DFT results

When a 2D sheet of antimony selenide (Sb2Se3) is calculated with DFT (LDA), the valence band maximum below the vacuum level is 5.24 eV. When the neutral V_Al defect (site 2 of 4) in monoclinic ordered AlP0.75As0.25 (Cm) (32-atom supercell, referenced to the pure elements) is calculated with DFT-PBEsol, the defect formation energy is 5.19 eV. We ran DFT-PBE on N substituting for C (site 3 of 5) in PbSi4C5 (R3m) (1 in 15) and found that its unit-cell parameter a is 3.195 Å, its unit-cell parameter c is 40.47 Å, its mean distance between the dopant and the closest atom is 1.717 Å and its volume change per atom is -0.306 %. We ran DFT-PBEsol on the (0001) facet of alpha-quartz silica (slab thickness = 9.1 Å) and found that its mean nearest-neighbour distance is 1.595 Å, its vertical distance between the film's topmost and bottommost nuclei is 8.164 Å and its min. internuclear distance is 1.525 Å. When tetragonal ordered Ge0.75Si0.25 (P-4m2) is calculated with DFT-PBEsol, the unit-cell parameter a is 3.973 Å and the unit-cell parameter c is 5.618 Å. When the neutral Ti_Al defect in orthorhombic Ti-Cu-Al compound Ti2CuAl (Cmmm) (32-atom supercell, referenced to the pure elements) is calculated with revTPSS (remark: doubtful: it includes the strain energy of another functional's geometry), the defect formation energy is 1.17 eV. We ran DFT (LDA) on the Al_Si defect in rhombohedral ordered Si0.5Ge0.5 (R-3m) (25% Al doping, in-plane biaxial strain of -1%, (0001) orientation (pseudocubic {111})) and found that its calculated ε(lowest unoccupied) − ε(highest occupied) is 0.000 eV. We ran WC on the (100) surface of InAlN2 (Pmn21) (9.9 Å film) and found that its calculated band gap Eg is 1.33 eV. In the lab, Al0.5In0.5N (alloy, wurtzite, P63mc) shows an optical gap of 2.56 eV (film, sputtered on sapphire, degenerate n-type 10^20-10^21 cm-3, Burstein-Moss shifted). When a sheet of NbSSe (P63mc) (4 layers) is calculated with rev-vdW-DF2, the electronic DOS in a window of about ±0.2 eV centered on the Fermi energy is 0.912 states/eV per atom. We ran B3LYP on monoclinic ordered In0.4Ga0.4Al0.2Sb0.4As0.6 (Cm) (remark: doubtful: it includes the strain energy of another functional's geometry) and found that its formation energy referenced to the Cm phases of In2Ga2AlSb5 and In2Ga2AlAs5 is 6.227 meV atom⁻¹. When a (110) film of AlP (about 8 Å thick, with As for the outermost P) is calculated with DFT-PBE, the valence band maximum below the vacuum level is 5.46 eV. When the (100) facet of monoclinic Zr2O2STe (P21) (slab thickness = 17.4 Å) is calculated with HSE06@PBE, the calculated band gap Eg is 2.11 eV. We ran PBE+D3(BJ) on monoclinic HfNbS4 (hafnium niobium sulfide) (P2/m) and found that its lowest ω_opt(Γ) (< 0 if imaginary) is 90.89 cm⁻¹. When CuPt-ordered In2AsSb (R3m) is calculated with DFT (LDA), the unit-cell parameter a is 4.399 Å, the unit-cell parameter c is 21.58 Å, the density is 5.873 g/cm^3, the mean nearest-neighbour distance is 2.651 Å and the min. internuclear distance is 2.603 Å. We ran MACE-MPA-0 (machine-learned potential) on MgCdCr4Se8 (F-43m) and found that its aggregate shear-wave velocity VS is 2.048 km s⁻¹ and its θD from elastic constants is 242.0 K. When zircon-type calcium chromate is calculated with MACE-MPA-0 (machine-learned potential), the atomic volume is 14.4 Å^3/atom. When it is measured, the volume is 13.89 Å³/atom (diffraction). When the (110) surface of zinc-blende NbN (F-43m) (6.7 Å film) is calculated with DFT-PBE, the surface energy σ is 0.66 J/m2. We ran GLLB-SC on a 2D sheet of gallium selenide (GaSe) and found that its calculated band gap Eg is 3.41 eV. When the (010) facet of orthorhombic Na3PN2O6 (Imm2) (slab thickness = 10.5 Å) is calculated with HSE06@PBE, the calculated band gap Eg is 4.22 eV. We ran optB88-vdW on the Cu_Co defect in tetragonal Co-Pd-Ni compound CoPd2Ni (P4/mmm) (25% Cu-doped) and found that its electronic DOS in a window of about ±0.4 eV centered on the Fermi energy is 1.337 states/eV per atom, its spin polarization around the Fermi energy is -62.03 %, its net magnetic moment of the simulation cell (spin only) is 10.96 μ_B and its largest on-site spin moment is 1.953 μ_B. When the (100) facet of orthorhombic chromium tantalate (CrTaO4) (Cmmm) (slab thickness = 12.9 Å) is calculated with DFT-PBEsol, the mean nearest-neighbour distance is 1.909 Å, the vertical distance between the film's topmost and bottommost nuclei is 12.22 Å and the min. internuclear distance is 1.812 Å. When the Y_Hf defect in C15 HfW2 (Fd-3m) (on 1 of 8 sublattice sites) is calculated with DFT-PBEsol, the electronic DOS in a window of about ±0.4 eV centered on the Fermi energy is 0.511 states/eV per atom. When the neutral C_i defect in fcc copper (27 atoms/cell) is calculated with DFT-PBEsol, the maximum host-atom displacement is 0.106 Å. When a neutral W vacancy in TaWS4 (P-6m2) (24-atom cell, from the pure elements) is calculated with PET-MAD-S 1.6 (machine-learned potential) (remark: doubtful: it includes the strain energy of another functional's geometry), the defect formation energy is 5.61 eV.